Computed values

SevenNet-l3i5 (machine-learned potential) gives Cs2NiRhS4 in P2/c an atomic volume of 22.7 A^3/atom. PET-OMat-S (machine-learned potential) predicts that TaTiRu2 in P4/mmm has an atomic volume of 15.3 A^3/atom. PET-OMat-S (machine-learned potential) predicts that SnGeSe2 in R-3m (+3% uniaxial strain along [11-20]) has an atomic volume of 25.4 A^3/atom. Experiment gives NbB (Cmcm) a volume of 11.39 Å³/atom (diffraction). rSCAN predicts that CrB-type niobium monoboride has an atomic volume of 11.4 A^3/atom.